GaNdO3 (R-3c, No. 167) was studied in DFT (PBE), where its largest spin moment on one atom equals 3.001 μB. Experiment gives GaNdO3 (Pnma) an ordered moment of 1.1 μB (for Nd, roughly, below about 1 K, by neutron diffraction, on a powder).
A P_O center in cuprite Cu2O (1 out of 8) was studied in r²SCAN+D3(BJ), where its largest spin moment on one atom equals 0.059 μB.
A freestanding sheet of Cl2I2MnNi (Cm, No. 8) (1 monolayer) was studied in DFT-LDA, where its largest spin moment on one atom equals 4.448 μB.
Within DFT (PBEsol), a CrNbO4(100) slab (I-4m2, No. 119) (t_film = 3.9 Å) is found to have a largest spin moment on one atom of 2.687 μB.
Within DFT (PBEsol), an O_F center in Cs2CuF6 (Fm-3m, No. 225) (O doping level: 4.17%) is found to have a largest spin moment on one atom of 0.467 μB.
A Ti_Ga center (site 3 of 3) in ordered Ga0.5Al0.5As (P3m1, No. 156) (1 out of 9) was studied in DFT (PBE), where its largest spin moment on one atom equals 0.712 μB.
rhombohedral CrCl3 (R-3) was studied in DFT-LDA, where its largest spin moment on one atom equals 2.737 μB. Experimentally, it has an ordered moment of 2.86 μB (for Cr, at 5.5 K, by neutron diffraction, on a single crystal).
a R-MnO2(100) slab (t_film = 9.0 Å) was studied in PBE+U (remark: not the ground state), where its largest spin moment on one atom equals 3.230 μB.